C10H16O5 (P1): theory against experiment

Volume: calculated: rVV10 8.098 Å³/atom; r2SCAN+rVV10 8.04 Å³/atom | experiment: 8.60 Å³/atom (200 K, diffraction)